First-principles data

trigonal SrSnSeO$_6$ [P312], constrained to the CaSnSeO$_6$ lattice; GGA-PBEsol (remark: without LO-TO splitting); highest Γ-point phonon frequency: 704 1/cm
cubic Ag$_3$VTe$_4$ [P-43m], biaxially strained by -2% in the (110) plane; HSE (remark: without LO-TO splitting); highest Γ-point phonon frequency: 272 1/cm
PtPd2 [Cmcm], on the lattice of PtNi2; PET-OMat-S (machine-learned potential) (remark: without LO-TO splitting); highest Γ-point phonon frequency: 326 1/cm
BaSr2Tl4O9 [R32]; GGA-PBEsol (remark: without LO-TO splitting); highest Γ-point phonon frequency: 547 1/cm
rhombohedral InAl$_4$AsSb$_4$ [R3m], constrained to the InGa$_4$AsSb$_4$ lattice; GGA-PBEsol (remark: without LO-TO splitting); highest Γ-point phonon frequency: 352 1/cm
orthorhombic La$_3$CuGe$_3$ [Imm2], -3% biaxial (001) strain at constant perpendicular cell length; GGA-PBEsol (remark: without LO-TO splitting); highest Γ-point phonon frequency: 262 1/cm
rhombohedral LiCNS [R3m]; PET-OMAD-S (machine-learned potential) (remark: without LO-TO splitting); highest Γ-point phonon frequency: 2178 1/cm
Tl3VSe4 [I-43m]; GGA-PBEsol (remark: without LO-TO splitting); highest Γ-point phonon frequency: 373 1/cm; vs measured: highest zone-centre phonon = 366 cm⁻¹ (at 300 K, by Raman spectroscopy)
rhombohedral Al$_4$NP$_3$ [R3m]; GGA-PBEsol (remark: without LO-TO splitting); highest Γ-point phonon frequency: 679 1/cm
rhombohedral Ir$_4$Ni [R-3m], biaxially strained by -1% in the (0001) plane; GGA-PBEsol (remark: without LO-TO splitting); highest Γ-point phonon frequency: 265 1/cm
monoclinic NiHf [P2$_1$/m]; vdW-DF-cx (remark: without LO-TO splitting); highest Γ-point phonon frequency: 235 1/cm
rhombohedral Ba$_2$PdSe [R-3m]; MACE-MPA-0 (machine-learned potential) (remark: without LO-TO splitting); highest Γ-point phonon frequency: 110 1/cm
MgPt6Zn [Fm-3m]; GGA-PBEsol (remark: without LO-TO splitting); highest Γ-point phonon frequency: 294 1/cm
orthorhombic V$_2$CuS$_4$ [Imm2], P = 20 GPa; MACE-MPA-0 (machine-learned potential) (remark: without LO-TO splitting); highest Γ-point phonon frequency: 449 1/cm
trigonal SbS [P-3m1]; rVV10 (remark: without LO-TO splitting); highest Γ-point phonon frequency: 256 1/cm
tetragonal Mn$_2$FeZn [P4/mmm]; HSE (remark: doubtful: it relaxed to a cell whose proportions differ from the given one's by over 8%; without LO-TO splitting); highest Γ-point phonon frequency: 243 1/cm
cubic ZrNbV$_4$ [F-43m]; HSE (remark: without LO-TO splitting); highest Γ-point phonon frequency: 246 1/cm
monoclinic Ga$_5$P$_4$Sb [Cm]; GFN1-xTB (tight binding) (remark: without LO-TO splitting); highest Γ-point phonon frequency: 334 1/cm
stannite-type copper zinc germanium selenide; GGA-PBEsol (remark: without LO-TO splitting); highest Γ-point phonon frequency: 261 1/cm
rhombohedral BaMgAg$_2$ [R-3m]; GGA-PBEsol (remark: without LO-TO splitting); highest Γ-point phonon frequency: 240 1/cm
MgAg2GeS4 [I-42m]; HSE (remark: without LO-TO splitting); highest Γ-point phonon frequency: 380 1/cm
tetragonal YSc$_2$Ga$_2$N$_5$ [I4/mmm]; SevenNet-0 (machine-learned potential) (remark: without LO-TO splitting); highest Γ-point phonon frequency: 696 1/cm
tetragonal Na$_2$CuAsS$_4$ [I-42m]; r²SCAN (remark: without LO-TO splitting); highest Γ-point phonon frequency: 379 1/cm
Sr3V2O8 [R-3m], -2.4% biaxial strain in the (0001) plane; r²SCAN (remark: without LO-TO splitting); highest Γ-point phonon frequency: 906 1/cm